Computed values

Compound; Space group; Case; Functional; Remark; Mean atomic volume [Å^3/atom]; experiment
BAlAsSb; #160; at a pressure of 4 GPa; PET-OMat-S (machine-learned potential); -; 18.8; -
ZrTiNb2N4; #160; biaxial ε∥ = -2%, (0001) plane; DFT-PBEsol; -; 10.3; -
elemental manganese; #229; -; DFT-r2SCAN; not the ground state; 10.9; Mn (I-43m): volume = 12.21 Å³/atom (298 K, diffraction)
LaLuScAlO6; #146; -; DFT-PBEsol; -; 12.6; -
Sc4InN5; #166; biaxial ε∥ = +3%, (0001) plane; DFT-PBEsol; -; 12.0; -
L11 NiCu; R-3m; at 1.5 GPa; EAM (force field); -; 11.2; -
Co2PtSi6; #71; biaxial ε∥ = -2.25%, (100) plane; PET-OMat-S (machine-learned potential); -; 13.6; -
nickel; -; biaxial ε∥ = +1.5%, (001) plane; DFT-PBE; -; 11.0; unstrained Ni (Fm-3m): volume = 10.94 Å³/atom (293 K, diffraction)
Sc3InAl2N6; #8; biaxial ε∥ = -1.5%, (001) plane; DFT-PBEsol; -; 10.2; -
In2Al4N5Sb; #156; at a pressure of 3 GPa; rev-vdW-DF2; -; 14.1; -
Ga2TeSe; P-6m2; at 3 GPa; PBE+D3(BJ); -; 25.0; -
InAl2Sb2As; #156; -; DFT-PBEsol; -; 28.9; -
LiZnP; F-43m; +0.75% uniaxial strain along [110]; DFT-PBEsol; -; 15.3; unstrained LiZnP (F-43m): volume = 16.08 Å³/atom (diffraction)
InAlSe3; Cm; -; SevenNet-l3i5+D3(BJ) (machine-learned potential); -; 24.1; -
rock-salt sodium fluoride; #225; at a pressure of 3 GPa; MACE-MPA-0 (machine-learned potential); -; 12.3; NaF (Fm-3m) at ambient pressure: volume = 12.44 Å³/atom (303 K, diffraction)
LiPbBi; #216; -; DFT-PBEsol; -; 32.8; -
In2Ga3AlAs6; #1; biaxial ε∥ = +2.4%, (001) plane; DFT-PBEsol; doubtful: it relaxed to a cell whose proportions differ from the given one's by over 8%; 25.3; -
HfVO4; #7; -; DFT-PBEsol; -; 10.4; -
ScF3; P-3m1; at 12 GPa; PET-OMat-S+D3(BJ) (machine-learned potential); -; 11.1; ScF3 (Pm-3m) at ambient pressure: volume = 16.15 Å³/atom (300 K, diffraction)
Gd2SeP; R-3m; -; DFT-PBEsol; -; 23.3; -
ZrSiC2; P63mc; -3% biaxial strain in the (0001) plane; PET-OMAD-S (machine-learned potential); -; 12.7; -
zirconium titanate; #13; -; DFT-PBE; -; 13.2; -
Cd3In; #71; +0.8% uniaxial strain parallel to [100]; PET-MAD-S 1.6 (machine-learned potential); -; 23.4; -
TaW4C5; P-6m2; -; MACE-MPA-0 (machine-learned potential); -; 10.5; -
Ag3Sb; #221; at a pressure of 15 GPa; DFT (LDA); -; 16.3; Ag3Sb (Pmm2) at ambient pressure: volume = 18.69 Å³/atom (diffraction)
YSc2N3; C2/m; +2% biaxial strain in the (100) plane; DFT-r2SCAN; -; 12.9; -
Cd2SbNbAs4; #25; -; DFT-r2SCAN; -; 28.3; -
W2MoSi6; #21; biaxial ε∥ = -0.75%, (001) plane; DFT-PBEsol; -; 13.2; -
InAlPAs; #25; -; DFT-r2SCAN; -; 24.1; -
γ-gallium monoselenide; -; biaxial ε∥ = -2%, (0001) plane; DFT (LDA); -; 22.8; unstrained GaSe (P63/mmc): volume = 24.13 Å³/atom (diffraction)
Ca4BiAs; #107; at a pressure of 0.5 GPa; DFT-PBE; -; 30.8; -
CdHgSSe; #156; -; PET-OMat-S (machine-learned potential); -; 28.4; -